Simulation summary

T′-neodymium cuprate in #139 by B3LYP -> average volume per atom 14.1 A^3/atom; vs lab value: volume = 13.57 Å³/atom (293 K, diffraction)
Magnéli phase V5O9 in P-1 by LDA -> length of lattice vector a 5.306 Å, lattice constant b 6.978 Å, cell parameter along the c axis 8.151 Å, α 67.82 degrees, β angle 75.75 degrees, γ 69.14 degrees; vs lab value: a = 5.467, b = 7.007 Å (X-ray diffraction, on the paper's own axes)
Cu2ZnSnSe4 in I-42m by revPBE+D3 -> length of lattice vector a 5.645 Å, cell parameter along the c axis 11.315 Å; vs lab value: a = 5.696, c = 11.385 Å
perovskite potassium copper fluoride in #140 by B3LYP -> calculated direct band gap 4.37 eV